First-principles data

compound  space group  case  method  volume per atom [Å3/atom]  observed
orthorhombic NbTaP$_2$  Pmm2  -1.5% biaxial strain in the (010) plane  MACE-MPA-0 (machine-learned potential)  15  -
hexagonal VTa$_2$N$_3$  P-6  -0.75% biaxial strain in the (0001) plane  LAK  11  -
orthorhombic Nb$_2$O$_5$  Cmmm  -  r²SCAN+rVV10  14  Nb2O5 (C2/c): volume = 11.91 Å³/atom (diffraction)
monoclinic MoW$_3$Se$_6$Te$_2$  Pm  -1.6% biaxial strain in the (001) plane  PBE+D3(BJ)  20  -
hexagonal VTaC$_2$  P-6m2  -  DFT (PBE)  12  -
CuPt-ordered GaInAs$_2$  -  +1.5% uniaxial strain along [0001]  SCAN  26  -
tetragonal Al$_2$S$_2$Te  I4$_1$md  -  TPSS  26  -
trigonal SnSi$_3$  P3m1  -  PET-OMat-S (machine-learned potential)  24  -
monoclinic ZnCd$_3$S$_4$  Cm  -2.4% uniaxial strain along [100]  DFT (r2SCAN)  24  -
cesium indium vanadium oxide CsInVO₄  Imm2, no. 44  -  PBE+U  22  -
K2PtH6  Fm-3m  -  DFT (PBE)  15  -
hexagonal WS$_3$  P6/mmm  -  PET-OMAD-S (machine-learned potential)  27  -
cubic Ga$_4$Mn  Im-3m  +1.2% biaxial strain in the (001) plane  DFT (r2SCAN)  18  -
trigonal HgSn$_2$SeTe$_2$  P3m1  -  DFT (PBE)  30  -
MgTeO4  Cmcm  -  MACE-MPA-0 (machine-learned potential)  14  -
monoclinic NbRuSr$_2$O$_6$  C2/m  -0.8% biaxial strain in the (001) plane  MACE-MPA-0 (machine-learned potential)  13  -